Calculated properties

formula, space group, case, method, remark, atomic volume [Å³/atom], experiment
ZrTi2Si2Ge, Cmmm, at 10 GPa, r2SCAN+rVV10, -, 14.9, -
AlIn2Mn2, Cmce, -, GGA-PBE, -, 17.5, -
Si2Sn, I4/mmm, -, GFN1-xTB (tight binding), -, 16.7, -
AsGa2P, P-4m2, under biaxial strain of +1% in the (100) plane, PW91, -, 23.0, -
Mn3NRh, Pm-3m, -, GGA-PBE, "doubtful: a missing or small moment may come from starting with too little spin, or none", 10.5, -
ZrCuAl4, Cmme, -, PET-MAD-S 1.6 (machine-learned potential), -, 17.2, -
NbTaW2, P2/m, under biaxial strain of -1.6% in the (001) plane, r²SCAN, -, 16.6, -
La2O6ScTi, Fm-3m, -, GGA-PBE, -, 12.9, -
Hf2O8SnZr, Pmm2, -, GGA-PBE, -, 11.5, -
AlAsInSb, Pmm2, -, PET-OMat-S (machine-learned potential), -, 29.6, -
rock-salt AgBr, Fm-3m, at 3 GPa, GFN1-xTB (tight binding), -, 23.9, AgBr (Fm-3m) at ambient pressure: volume 24.04 Å³/atom (diffraction)
Li2CdGe, P-6m2, -, SCAN, -, 18.4, -
NiCdO4, Amm2, -, PBE+D3(BJ), -, 10.8, -
NaCl-type holmium monobismuthide, -, -, SevenNet-0 (machine-learned potential), -, 31.5, volume 30.20 Å³/atom (diffraction)
cobaltous chloride, C2/m, -, rev-vdW-DF2, not the ground state, 19.9, CoCl2 (R-3m): volume 21.09 Å³/atom (diffraction)
AgCuLiS2, C2/m, -, GGA-PBE, -, 20.1, -
Ag6Mo, Fm-3m, -1% uniaxial deformation along [111], GGA-PBEsol, -, 18.6, -
zinc-blende cadmium(II) telluride, -, -, SCAN, -, 34.8, volume 34.01 Å³/atom (diffraction)
As2Ga3N, Imm2, -, GGA-PBEsol, -, 18.3, -
InO7ScSi2, C2, +3% uniaxial deformation along [010], MACE-MPA-0 (machine-learned potential), -, 12.3, -
BiGaO3, R3c, -2.25% biaxial strain in the (0001) plane, GGA-PBEsol, -, 11.7, -
MoNbSe4, P-6m2, -, PBE+D3(BJ), -, 20.4, -
GaIn3O6, R3, -, MACE-MPA-0+D3(BJ) (machine-learned potential), -, 12.1, -
GeSi3Ti4, P2/m, under biaxial strain of +1% in the (100) plane, GGA-PBE, -, 15.2, -
KYO2, R-3m, -, MACE-MPA-0 (machine-learned potential), -, 16.6, -
Pb2CdTe3, P-3m1, -, GGA-PBE, -, 33.1, -
Na2NbOsO6, R-3, -, GGA-PBEsol, -, 11.6, -
hafnium titanate, Pmmn, at a pressure of 10 GPa, PET-MAD-S 1.6 (machine-learned potential), -, 10.0, -
Bi2S2Te, I4/mmm, at 2 GPa, PBE+D3(BJ), -, 25.9, -
NbV, Cmmm, under biaxial strain of -2.4% in the (010) plane, MACE-MPA-0 (machine-learned potential), -, 15.6, -
Ba2O6TiZr, P4/mmm, -, rigid-ion Morse (force field), -, 13.9, -
SSeSn, P-3m1, under biaxial strain of -2.4% in the (0001) plane, LDA, -, 22.5, -